crystal & symmetry & system & functional & remark & result & experiment \\
\hline
BiSnInAg$_9$ & P3m1, No. 156 & -1% biaxial strain parallel to (0001) & PET-MAD-S 1.6 (machine-learned potential) & - & average volume per atom 19.3 Å³/atom & - \\
RuV$_2$CoO$_6$ & R3, No. 146 & - & DFT (r2SCAN) & doubtful & unit cell dimension a 4.930 Å; c-axis lattice parameter 14.17 Å; ρ 5.979 g/cm³; average nearest-neighbor distance ⟨d$_{NN}$⟩ 1.934 Å; distance from cobalt to the closest atom in its first coordination shell 1.964 Å; maximum distance from Co to its first-shell neighbors 2.132 Å & - \\
Co$_3$W & Pmmm, No. 47 & in the ferromagnetic phase & DFT-PBE & doubtful: it includes the strain energy of another functional's geometry & E$_f$ 0.11 eV atom⁻¹ & - \\
ZnHgMgS$_3$ & P3m1, No. 156 & - & DFT-PBEsol & without LO-TO splitting & top zone-centre optical mode 363 cm⁻¹ & - \\
Co$_3$FeAg$_4$O$_8$ & R$\bar{3}$m, No. 166 & - & PBE+U & - & average volume per atom 11.0 Å³/atom & - \\
Ge$_5$Si & I$\bar{4}$m2, No. 119 & - & DFT-PBE & - & calculated band gap E$_g$ 0.36 eV & - \\
cubic strontium titanate & Pm$\bar{3}$m, No. 221 & -3% strain along the [001] axis, no transverse cell relaxation & hybrid DFT (HSE06) & - & calculated minimum vertical band gap 3.645 eV & unstrained SrTiO3 (Pm-3m): smallest direct gap 3.85 eV (spectroscopic ellipsometry at room temperature) \\
ordered Cd$_{0.375}$Zn$_{0.625}$ & Pmm2, No. 25 & - & DFT (r2SCAN) & - & calculated band gap E$_g$ 0.00 eV & - \\
Zn3Ge2 & P4/mbm & at 4 GPa & DFT-PBEsol & - & D(E) averaged from about 0.2 eV below to about 0.2 eV above E$_F$ 0.367 states/eV per atom & - \\
ordered Ta$_{0.5}$Nb$_{0.5}$C & P$\bar{6}$m2, No. 187 & - & WC & - & D(E) averaged from about 0.4 eV below to about 0.4 eV above E$_F$ 0.438 states/eV per atom & - \\
Pt2ZnCoO4 & P2/m & - & DFT-PBE & - & average volume per atom 11.2 Å³/atom & - \\
ZnH2O2 & - & sheet & LDA+U & doubtful & hole conductivity effective mass (directional harmonic mean) 1.303 m_0 & - \\
Nb$_2$TaTi$_2$N$_5$ & C2/m, No. 12 & +2% biaxial strain parallel to (010) & SevenNet-l3i5 (machine-learned potential) & - & strain-induced change in total energy 10.30 meV atom⁻¹; mean biaxial stress (tension positive) 8.098 GPa & - \\
Sn$_4$CdS$_2$Te$_3$ & I4mm, No. 107 & at the lattice parameters of PbSn$_4$S$_2$Te$_3$ & rSCAN & - & D(E) averaged from about 0.2 eV below to about 0.2 eV above E$_F$ 0.133 states/eV per atom & - \\
rock salt scandium monosulfide & Fm$\bar{3}$m, No. 225 & - & PET-OMat-S (machine-learned potential) & without LO-TO splitting & top zone-centre optical mode 304 cm⁻¹ & - \\
SnSSe & P3m1 & -1.2% uniaxial strain along [1-100] & PBE+D3(BJ) & - & strain-induced change in total energy 1.124 meV atom⁻¹; σ (uniaxial, tension positive) -1.231 GPa & - \\
Li$_2$Ba & P6/mmm, No. 191 & - & PET-OMat-S (machine-learned potential) & - & average volume per atom 37.6 Å³/atom & - \\
Nb4P2O & P-6m2 & at 2 GPa & DFT-PBEsol & - & unit cell dimension a 3.462 Å; c-axis lattice parameter 10.26 Å; ρ 7.009 g/cm³; average nearest-neighbor distance ⟨d$_{NN}$⟩ 2.249 Å; distance from oxygen to the closest atom in its first coordination shell 1.999 Å; maximum distance from O to its first-shell neighbors 2.140 Å & - \\
Au & Fm-3m & - & DFT (r2SCAN) & - & elastic tensor component C$_{44}$ 26.35 GPa; ν$_{VRH}$ 0.443; longitudinal sound velocity v$_l$ (polycrystalline) 3.115 km/s; transverse elastic wave velocity in the polycrystal 0.999 km/s; Debye temperature from elastic constants 130.2 K & C44 42 GPa (fcc, 298 K), Poisson's ratio 0.42 (fcc, as drawn), longitudinal speed of sound 3.24 km/s (polycrystal, 295 K), transverse speed of sound 1.2 km/s (approximate), Debye temperature 165 K (fcc) \\
ordered MoS$_{0.5}$Se$_{1.5}$ & P$\bar{3}$m1, No. 164 & +1.5% biaxial strain parallel to (0001) & HSE06@PBE & - & calculated band gap E$_g$ 0.98 eV & - \\
NiFe2 & P-3m1 & - & RPBE & - & net magnetization 1.92 μB per atom & - \\
1T-platinum diselenide & - & +1.2% biaxial strain parallel to (0001) & vdW-DF-C09 & - & average volume per atom 20.7 Å³/atom & unstrained PtSe2 (P-3m1): volume 20.18 Å³/atom (diffraction) \\
ordered Cd$_{0.5}$Hg$_{0.5}$I$_2$ & P$\bar{4}$m2, No. 115 & - & r²SCAN+rVV10 & - & hole conductivity effective mass (directional harmonic mean) 0.581 m_0 & - \\
NbTlPb$_2$O$_6$ & Amm2, No. 38 & - & DFT (r2SCAN) & doubtful & hole conductivity effective mass (directional harmonic mean) 1.019 m_0 & - \\